Simulation summary

crystal & space group & case & theory & remark & result & experiment \\
\hline
trigonal ordered Cd0.5Hg0.5Te & P3m1 & - & Stillinger-Weber (force field) & - & volume 33.8 Å^3/atom & - \\
cubic EuTiO3 & - & under biaxial strain of +1.5% in the (001) plane, other dimensions fixed & DFT (PBEsol) & - & mean nearest-neighbour distance 2.116 Å; smallest first-neighbour distance of europium 2.763 Å; largest Eu–ligand distance in the first coordination shell 2.784 Å & - \\
rhombohedral Al4 As4 In3 P3 & R3m & -1.6% [0001] uniaxial strain & DFT (PBEsol) & - & strain energy 2.236 meV/atom; uniaxial stress σ (positive in tension) -1.866 GPa & - \\
rhombohedral ordered Sn0.2Si0.8C & R3m & -1.6% [0001] uniaxial strain & DFT (PBE) & - & electron effective mass 0.34 m0 & - \\
LiZnN & F-43m & +1.6% biaxial strain in the (110) plane & GW (G0W0@PBE) & - & computed band gap 1.22 eV & unstrained LiZnN (F-43m): band gap 1.98 eV (photoacoustic spectroscopy) \\
Ag2GaAlO4 & P-3m1 & - & DFT (r2SCAN) & doubtful: it includes the strain energy of another functional's geometry & enthalpy of formation -1.78 eV per atom & - \\
orthorhombic Ca1 F2 & Pmc21 & - & vdW-DF & - & volume 14.8 Å^3/atom & Ca1 F2 (Fm-3m): volume 13.58 Å³/atom (diffraction) \\
GaSb & I-4m2 & - & WC & doubtful: it includes the strain energy of another functional's geometry & energy relative to zinc blende 130.0 meV/atom & - \\
InGaAlN3 & P3m1 & -1.2% uniaxial strain along [0001] & DFT (PBEsol) & - & strain energy 1.862 meV/atom; uniaxial stress σ (positive in tension) -3.898 GPa & - \\
Na2TaNbO6 & R3 & - & SevenNet-0 (machine-learned potential) & - & enthalpy of formation -2.57 eV per atom & - \\
tetragonal Cu1 Li1 N2 Pb1 & P-4m2 & 8 GPa & DFT (PBEsol) & doubtful & density of electronic states g(E) within roughly 0.2 eV on either side of the Fermi level 0.126 states/eV per atom & - \\
monoclinic Br4 P4 V5 & Cm & - & DFT (PBE) & - & volume 18.9 Å^3/atom & - \\
bcc Fe & - & +2.25% [110] uniaxial strain & DFT (PBEsol) & doubtful & strain energy 4.038 meV/atom & - \\
Mg2GeSiN4 & Pc & - & DFT (PBEsol) & - & lattice constant a 5.084 Å; b lattice parameter 6.551 Å; length of lattice vector c 5.380 Å; ρ 3.806 g/cc; mean nearest-neighbour distance 1.859 Å; β angle of the conventional unit cell 90.04 deg & - \\
Ga3PAs2 & P3m1 & +1.5% shear strain between [0001] and [1-100] & CHGNet 0.3.0 (machine-learned potential) & - & strain energy 0.072 meV/atom; shear stress 0.072 GPa & - \\
rhombohedral ordered Cd0.5Zn0.5S0.5Se0.5 & R3m & -0.5% (0001) biaxial strain & DFT (PBEsol) & - & strain energy 0.372 meV/atom; mean in-plane normal stress in the tension-positive convention -0.512 GPa & - \\
orthorhombic B1 Co2 Mn1 & Pnma & - & MACE-MPA-0 (machine-learned potential) & - & G_Hill 97.98 GPa; Hill Young's modulus EH 248.6 GPa; Voigt-Reuss-Hill Poisson ratio ν_VRH 0.269; polycrystalline longitudinal sound velocity 6.263 km/s; transverse wave speed cT in a polycrystalline solid 3.522 km/s; θD from the mean sound velocity 548.0 K & - \\
trigonal ordered Ga0.5Al0.5Sb & P3m1 & - & r²SCAN+D4 & - & volume 28.9 Å^3/atom & - \\
Na3As-type Li3P & - & under biaxial strain of +3% in the (0001) plane, other dimensions fixed & revPBE+D3(BJ) & without LO-TO splitting & highest optical phonon frequency at Γ 565 cm^-1 & - \\
orthorhombic Al1 Li1 O6 Ti2 & Pmm2 & - & LAK & doubtful: the cells may differ in a second way, such as a distortion that only some of them made, so their differences needn't come from the stated change & electron effective mass 2.04 m0 & - \\
triclinic Cu1 Li1 Mn2 O4 & P-1 & -1.2% (001) biaxial strain & DFT (PBE) & - & magnetic moment per atom 1.00 μB/atom & - \\
Al4PSb3 & Pmm2 & +1% biaxial strain in the (001) plane & DFT (PBEsol) & - & volume 27.1 Å^3/atom & - \\
Se & Pbam & - & PBE+D3(BJ) & doubtful & mean carrier speed at the Fermi energy 11.28 10⁵ m/s & - \\
monoclinic GaAlO3 & - & -3% (001) biaxial strain & PET-MAD-S 1.6 (machine-learned potential) & - & volume 9.6 Å^3/atom & - \\
Pb4SSe3 & Imma & - & PW91 & doubtful: the gap is so narrow that the bands may be inverted & reciprocal of the direction-averaged inverse hole effective mass 0.100 m0 & - \\
monoclinic Al5 C6 Zr1 & C2/m & - & SevenNet-l3i5 (machine-learned potential) & - & volume 10.6 Å^3/atom & - \\
monoclinic Ag1 Cl4 Sb1 & C2/m & +3% (100) biaxial strain & PBE0 & - & computed band gap 3.45 eV & - \\
monoclinic ordered Ge0.4Si0.6 & C2/m & -2% (001) biaxial strain & DFT (r2SCAN) & - & reciprocal of the direction-averaged inverse hole effective mass 0.178 m0; strain energy 10.58 meV/atom; mean in-plane normal stress in the tension-positive convention -3.943 GPa & - \\
monoclinic Bi1 Ge1 Mg10 & C2 & +0.8% (001) biaxial strain & DFT (PBE) & doubtful & strain energy 0.492 meV/atom & - \\
tetragonal Ag1 Cu2 Pd1 & P4/mmm & with the lattice vectors of AuAgCu2 & DFT (PBEsol) & doubtful & mean carrier speed at the Fermi energy 7.837 10⁵ m/s & - \\
trigonal Bi2 Cr1 V1 & P-3m1 & -0.8% (0001) biaxial strain & DFT (PBEsol) & - & out-of-plane strain normal to (0001) 0.910 % & - \\
O1 Zn1 & - & 2D slab & HSE03 & - & computed band gap 1.95 eV & - \\